Calculated properties

As measured, W (Im-3m) has a bulk modulus of 300 GPa (single crystal, from elastic constants). PW91 predicts that bcc W has a bulk modulus K of 302 GPa.
When unstrained Ta2O5 (Pmmm) is measured, the volume is 12.73 Å³/atom (diffraction). CHGNet 0.3.0 (machine-learned potential) predicts that Ta2O5 [Pmmn] (+2.25% biaxial strain in the (010) plane) has a V/N of 14.5 Å^3/atom.
PBE gives Ga2B3N3As2 [Cm] (at 4 GPa) a V/N of 11.0 Å^3/atom.
r2SCAN gives VP [Fm-3m] (remark: doubtful) a calculated VBM–CBM gap of 0.00 eV.
rSCAN predicts that GaLuO₃ [P6₃/mmc] (-3.6% strain along [1-100], no Poisson relaxation) has a calculated smallest valence-to-conduction band gap at the same k-point of 3.812 eV.
rSCAN gives ordered W₀.₅Mo₁.₅N [P-4m2] (ordered, space group P-4m2, 33% unlike pairs) (remark: doubtful: it includes the strain energy of another functional's geometry) a ΔE vs. Pmm2 order of 0.802 meV atom⁻¹.
CHGNet 0.3.0 (machine-learned potential) gives Nb₂FeAlBa₄O₁₂ [Amm2] a V/N of 13.7 Å^3/atom.
PBE0 gives ZnHgCdS₃ [P3m1] ((0001) in-plane biaxial strain of -3.6%, no out-of-plane cell relaxation) a calculated VBM–CBM gap of 2.12 eV.